crystal; symmetry; system; observed; theory; volume per atom [Å3/atom]
YAgSe2; P2/m, no. 10; -; -; MACE-MPA-0 (machine-learned potential); 27.1
RbC; P-62m; -; -; PBEsol; 26.5
ζ′-Au5Sn; -; uniaxially strained by +1.5% along [0001]; unstrained Au5Sn (R32): volume = 17.88 Å³/atom (diffraction); r²SCAN; 18.5
WRu4Al3; I4/mmm, no. 139; -; -; MACE-MPA-0 (machine-learned potential); 14.0